First-principles data

optB88-vdW gives rocksalt TiC a DOS within ~0.2 eV of E_F of 0.148 states/eV per atom, a G_VRH of 181.4 GPa, an E_VRH of 439.6 GPa, an elastic constant C11 of 518.3 GPa, an elastic constant C12 of 122.1 GPa and an elastic constant C44 of 171.1 GPa. In experiments on it, the shear modulus is 182 GPa (isotropic average of measured elastic constants), the Young's modulus is 451 GPa (NaCl type, 298 K), the C11 is 500 GPa, the C12 is 113 GPa (cubic, single crystal, 298 K) and the C44 is 175 GPa (cubic, single crystal, 298 K).

HSE06 predicts that Ag₃I₂Br (P6̄m2) has a calculated band-gap energy of 1.38 eV.

PBEsol predicts that BaSrNiWO₆ (F4̄3m) has a highest spin moment of any atom of 1.577 Bohr magnetons.

PBE gives Li₁₆Sb₂N₈O (R3̄) (at 6 gigapascals) a length of lattice vector a of 5.884 angstrom, a unit-cell parameter c of 24.98 angstrom, a ρ of 3.210 g cm⁻³, an average nearest-neighbor distance ⟨d_NN⟩ of 1.976 angstrom, a smallest first-neighbour distance of antimony of 2.010 angstrom and a longest Sb bond length in the first coordination shell of 2.012 angstrom.

LDA gives ordered Sn₀.₂₅Ge₀.₇₅Se (Pm) (+3.38% [010]/[001] shear strain) an electron band mass of 0.17 m_e.

PBEsol predicts that fluorite-type SnO2 (Fm-3m) has a formation energy per atom of -1.51 eV per atom. As measured, SnO2 (tetragonal, P42/mnm) has a formation enthalpy of -581 kJ/mol (293 K).

PW91 gives ordered Hf₀.₅Zr₀.₅N (P4/nmm) a DOS within ~0.2 eV of E_F of 0.312 states/eV per atom.

PBEsol predicts that Sr₂RuSnO₆ (I4/m) (uniaxially strained by +3% along [110]) has a volume per atom of 12.9 Å3/atom.

LDA gives AuZr₂ (I4/mmm) a DOS within ~0.2 eV of E_F of 0.539 states/eV per atom and an average Fermi velocity of 4.366 10⁵ m/s.

PBE+D3(BJ) gives ReWMo2S8 (P-6m2) a DOS within ~0.4 eV of E_F of 0.251 states/eV per atom.

PBEsol predicts that Co2Pd2Mn (R3m) has a volume per atom of 12.8 Å3/atom.

PBEsol gives CrCoBr₄ (Cmmm) (at 6 gigapascals) a spin polarization P close to the Fermi level of 99.57 % and a highest spin moment of any atom of 2.858 Bohr magnetons.

PBE predicts that zincblende CdSe (F4̄3m) (with the lattice vectors of CdS) (remark: without LO-TO splitting) has an ω_max(Γ) of 197 cm^-1. Experimentally, unstrained CdSe (zincblende, F-43m) has a zone-centre TO phonon of 169 cm⁻¹ (300 K).

PBE0@PBE predicts that ordered W₀.₂₅Mo₀.₇₅O₃ (Pm) (+2.4% (001) biaxial strain) has a calculated direct gap E_g,dir of 4.972 eV.

PBEsol gives Ti₃Mn₃Sn₂ (P6̄m2) (remark: doubtful) a magnetization M of 0.66 μB per atom.

PBEsol gives Mg₂ZnO₃ (P3̄m1) (-0.8% (0001) biaxial strain) (remark: without LO-TO splitting) an ω_max(Γ) of 624 cm^-1.

LDA predicts that Na₆SbBi (P6̄m2) has a volume per atom of 28.3 Å3/atom.

PBE+D3(BJ) gives BiSb₃Te₆ (R3m) (uniaxially strained by -2.4% along [11̄00]) a volume per atom of 31.7 Å3/atom.

MS2 predicts that CsCl (Pm3̄m) (-1.5% (110) biaxial strain) has a calculated direct gap E_g,dir of 5.805 eV. When unstrained CsCl (Pm-3m) is measured, the band gap is 8.3 eV.

PBE gives ZnO (P42/mmc) (remark: doubtful) a DOS within ~0.2 eV of E_F of 0.044 states/eV per atom.

GFN1-xTB (tight binding) gives ordered Si₀.₅Ge₀.₅ (P3m1) (remark: doubtful: the gap is so narrow that the bands may be inverted) an orientationally averaged effective hole mass (harmonic average) of 0.188 m_e.

PBE gives Ni₆Si₄P (P2₁/m) a volume per atom of 12.2 Å3/atom.

PBE+D3(BJ) gives InGaSeTe (P6̄m2) (uniaxially strained by +1.2% along [112̄0]) a ΔE vs. the undeformed cell of 0.662 meV per atom and an applied uniaxial stress (σ > 0 for tension) of 0.662 GPa.

MACE-MPA-0+D3(BJ) (machine-learned potential) gives 2H-AlP (-1.2% (112̄0) biaxial strain) a volume per atom of 20.0 Å3/atom.

r2SCAN predicts that KCu₄Se₃ (P4/mmm) has a DOS within ~0.2 eV of E_F of 0.384 states/eV per atom.

PBEsol gives CaZn4Cu (Cmmm) (+1.5% biaxial strain in the (001) plane, other dimensions held) an average nearest-neighbor distance ⟨d_NN⟩ of 2.633 angstrom, a smallest first-neighbour distance of calcium of 3.035 angstrom and a longest Ca bond length in the first coordination shell of 3.380 angstrom.

PBEsol gives SiGe2N4 (P21/m) (+1.5% biaxial strain in the (001) plane) a calculated direct gap E_g,dir of 2.672 eV.

PET-OMat-S (machine-learned potential) gives In₂Al₅As₅Sb₂ (R3m) a G_VRH of 30.02 GPa, an E_VRH of 76.35 GPa, an elastic constant C11 of 99.58 GPa, an elastic constant C12 of 34.56 GPa, an elastic constant C13 of 30.87 GPa and an elastic constant C33 of 109.8 GPa.

TPSS gives In₂AlPAs₂ (Cm) a calculated direct gap E_g,dir of 1.042 eV.

LDA gives HfZr₂C₃ (P3̄m1) (remark: doubtful: it includes the strain energy of another functional's geometry) a formation energy per atom of -0.95 eV per atom.

PET-MAD-S 1.6 (machine-learned potential) gives α-quartz SiO₂ (+3% [0001] uniaxial strain, lateral dimensions fixed) a ΔE vs. the undeformed cell of 3.699 meV per atom and an applied uniaxial stress (σ > 0 for tension) of 3.069 GPa.

revPBE predicts that B32 LiAl (+0.75% (001) biaxial strain) has a DOS within ~0.2 eV of E_F of 0.184 states/eV per atom, an average Fermi velocity of 5.570 10⁵ m/s, a ΔE vs. the undeformed cell of 0.371 meV per atom and a mean in-plane stress σ_∥ (positive = tensile) of 0.515 GPa.